cubic Zr₃ScN₄ in Pm-3m, no. 221
functional: PBEsol
logarithmic mean energy of the phonons that couple: 36.6 meV
London penetration depth without defects: 31 nm
coherence length without defects: 287 nm
spread of the superconducting gap over the Fermi surface: 54 %
product of λ and the phonons' mean square energy: 1015 meV²

orthorhombic Li₂Si₂O₅ in Pbcn, no. 60
functional: r2SCAN
bulk modulus: 76 GPa

tetragonal Al₂GaTi in I4/mmm, no. 139
functional: PBEsol
resistivity at 300 K of a square wire 8 nm wide: 29.0 μΩ cm

PtRuO4 in Cmmm
functional: r2SCAN
formation energy: -0.92 eV per atom

CuSnTaS5 in P21/m
functional: HSE06
calculated band gap: 1.01 eV

rhombohedral Tl₃SbS₃ in R3m, no. 160
functional: r2SCAN
volume: 29.0 Å³ per atom

orthorhombic MoLi₂O₃S in Pmn2₁, no. 31
functional: r2SCAN+rVV10
formation energy: -1.92 eV per atom

tetragonal MgCs₃Br₅ in I4/mcm, no. 140
functional: r2SCAN
highest vibration at Γ, without the longitudinal shift: 322 cm⁻¹
frequency of the strongest Raman line: 165 cm⁻¹
scattering efficiency of the strongest Raman line above 50 cm⁻¹: 36.2 10⁻⁹ per cm and steradian
scattering efficiency of all the Raman lines above 50 cm⁻¹, longitudinal ones aside: 78.1 10⁻⁹ per cm and steradian
share of the strongest Raman line in the spectrum's area: 46 %

rhombohedral BiLiO₃ in R3c, no. 161
functional: rev-vdW-DF2
volume: 11.8 Å³ per atom

PrPt4B in P6/mmm
functional: r2SCAN+rVV10
spin polarisation of the current, negative for the minority spin: 0.0 %
root-mean-square Fermi velocity: 5.94 10⁵ m/s
lowest plasma frequency of any direction: 2.67 eV
resistivity times mean free path: 20.5 10⁻¹⁶ Ω m²
resistivity times mean free path, along the best axis: 10.9 10⁻¹⁶ Ω m²
resistivity times mean free path, along the worst axis: 36.7 10⁻¹⁶ Ω m²

LaRhP in I41md
functional: r2SCAN
density: 7.35 g/cm³
cohesive energy: 5.65 eV/atom
states at Fermi level: 0.49 per eV per atom

orthorhombic AuLu in Cmcm, no. 63
functional: r2SCAN
net magnetic moment: 0.00 μB per atom

orthorhombic PbBr₂
functional: HSE06
calculated least direct gap: 3.72 eV
experimental value: band gap = 4.1 eV (8 K, two-photon excitation spectroscopy)

orthorhombic BaLi₂Si in Pmmn, no. 59
functional: r2SCAN
formation energy: -0.34 eV per atom

tetragonal BiMnNa in P4/nmm, no. 129
functional: r2SCAN+rVV10
density-of-states mass of the electrons: 2.21 mₑ
electron mass in the lightest direction: 1.08 mₑ
electron mass in the heaviest direction: 1.10 mₑ
electrons' distance to the next band at their edge: 0.00 eV
density-of-states mass of the holes: 2.16 mₑ
hole mass in the lightest direction: 0.33 mₑ

hexagonal CdHSBr in P6₃mc, no. 186
functional: a calculation of effective masses (r2SCAN on HSE06+D3's structure, without spin-orbit coupling)
mean hole mass: 1.22 mₑ
density-of-states mass of the electrons: 0.28 mₑ
electron mass in the lightest direction: 0.25 mₑ
electron mass in the heaviest direction: 0.35 mₑ
electrons' distance to the next band at their edge: 1.26 eV
density-of-states mass of the holes: 7.58 mₑ